Sr2FeO4 (I4/mmm) by r²SCAN+U -> volume 13.2 Å3/atom
GaAl2P3 (Pmn21, orthorhombic) by DFT-r2SCAN -> volume 20.5 Å3/atom
Hf2ZnN (Cmcm, orthorhombic) by DFT-r2SCAN -> volume 14.9 Å3/atom
L12 Fe3Pt (Pm-3m, cubic) by DFT-r2SCAN -> volume 13.1 Å3/atom [observed: volume = 12.97 Å³/atom (diffraction)]
Li2IrAl (F-43m) by DFT-r2SCAN -> volume 13.1 Å3/atom
ordered NaI0.2Cl0.8 (R-3m, rhombohedral) by DFT-r2SCAN -> volume 24.3 Å3/atom
Mg4CdAl3Cr4S16 (P2/m, monoclinic) by DFT-HSE06 -> volume 19.2 Å3/atom
AgZn2GaO4 (Pmn21, orthorhombic) by DFT-r2SCAN -> volume 12.7 Å3/atom